Calculated properties

AuTe2S (space group Cm) by r2SCAN => intrinsic resistivity at 300 K 64.1 micro-ohm cm
rhombohedral GaBAs2 (space group No. 160) by AM05 => V/N 18.0 Å³/atom
trigonal In2AlP2As (space group No. 164) by PBEsol => average DOS within approximately ±0.2 eV of the Fermi level 0.437 states/eV per atom, G_VRH 36.64 GPa, isotropic Young's modulus in the Voigt–Reuss–Hill (VRH) scheme 96.28 GPa, c11 134.3 GPa, c12 57.97 GPa, c13 66.69 GPa
SrAg2S2 (space group P-3m1) by PBEsol => formation energy from the elements -0.92 eV atom⁻¹
rhombohedral KMg4Sb3 (space group No. 166) by PBEsol+D3 (remark: without LO-TO splitting) => maximum zone-center phonon frequency (no LO-TO splitting) 311 cm-1
MgZnS2 (space group P3m1), +1% uniaxial strain along [1-100] by r2SCAN => calculated bandgap 3.00 eV
monoclinic La4C4S3O (space group No. 8) by r2SCAN+D3(BJ) (remark: doubtful: it includes the strain energy of another functional's geometry) => LaCO–LaCS mixing energy (C2/m endmembers as reference) 47.50 meV per atom
monoclinic Lu2Si2O7 (space group No. 12), under biaxial strain of -1.5% in the (100) plane by r2SCAN => lattice parameter a 6.823 Å, b-axis length 8.698 Å, c lattice constant 4.656 Å, density ρ 6.350 g/cm^3, average nearest-neighbor distance ⟨d_NN⟩ 1.725 Å, shortest center-to-vertex distance in the Si coordination polyhedron 1.616 Å; vs experiment: Lu2Si2O7 (C2/m): a = 6.762, b = 8.835, c = 4.711 Å (293 K, X-ray diffraction, on the paper's own axes); unstrained Lu2Si2O7 (type C (monoclinic), C2/m): density = 6.1 g/cm³ (powder, X-ray density)
beta-Al2TiO5 (space group No. 63), uniaxially strained by +2% along [001], zero transverse strain by PBEsol => strain energy 3.631 meV per atom, σ_uniaxial (tensile > 0) 5.518 GPa
tetragonal ScInN2 (space group No. 129), under biaxial strain of -1.5% in the (001) plane by r2SCAN => strain energy 6.653 meV per atom, half-trace of the in-plane stress tensor (compression negative) -5.826 GPa
ScAuIn (space group F-43m) by PBEsol => average DOS within approximately ±0.2 eV of the Fermi level 1.131 states/eV per atom, average Fermi velocity 2.669 10⁵ m/s, G_VRH 22.49 GPa, isotropic Young's modulus in the Voigt–Reuss–Hill (VRH) scheme 62.43 GPa, c11 125.8 GPa, c12 76.64 GPa
tetragonal CsKRb2Mg4Sb4 (space group No. 107) by r2SCAN => relative permittivity ε_r (electronic contribution, averaged over directions) 6.608, orientationally averaged refractive index in the long-wavelength limit 2.571
tetragonal AgNbMoAl (space group No. 99) by MACE-MPA-0 (machine-learned potential) => lowest zone-centre optic mode frequency (negative when imaginary) 88.49 cm-1
Ta2Si (space group I4/mcm), +3% biaxial strain in the (001) plane by PET-OMAD-S (machine-learned potential) => V/N 16.3 Å³/atom
BaGa6 (space group P4/mmm) by HSE06 => formation energy from the elements -0.28 eV atom⁻¹
alpha′-Ag3In, -0.5% uniaxial strain parallel to [111] by HISS (remark: doubtful: the k-mesh, or the interpolation on it, may be too coarse) => V/N 18.5 Å³/atom; vs experiment: unstrained Ag3In (Pm-3m): volume = 17.79 Å³/atom (diffraction)
Au2CdSiSeTe3 (space group Cm) by r2SCAN => m_e* 0.08 m0
orthorhombic IF3 (space group No. 36) by r2SCAN+D3(BJ) (remark: doubtful) => lowest zone-centre optic mode frequency (negative when imaginary) 47.41 cm-1
tetragonal Mo4CoP (space group No. 97) by PBEsol => lowest zone-centre optic mode frequency (negative when imaginary) 78.55 cm-1, phonon-limited basal-plane resistivity at 300 K 105.0 micro-ohm cm, phonon-limited resistivity along the c axis at 300 K 97.35 micro-ohm cm, electron-phonon coupling constant λ 0.652, 300 K electron mean free path 1.795 nm
monoclinic Al3GaP2Sb2 (space group No. 6) by PET-MAD-S 1.6 (machine-learned potential) => V/N 24.6 Å³/atom
SrMg3Cu2 (space group P6/mmm) by PET-OMat-S (machine-learned potential) => bulk modulus B_0 39 GPa
tetragonal Cs2K2Mg4SbAs3 (space group No. 107) by PBEsol => lowest zone-centre optic mode frequency (negative when imaginary) 51.12 cm-1
orthorhombic TaNb2N3 (space group No. 38) by vdW-DF2 => calculated bandgap 0.00 eV
tetragonal TaTi2Al4 (space group No. 139) by PET-MAD-S 1.6 (machine-learned potential) => bulk modulus B_0 119 GPa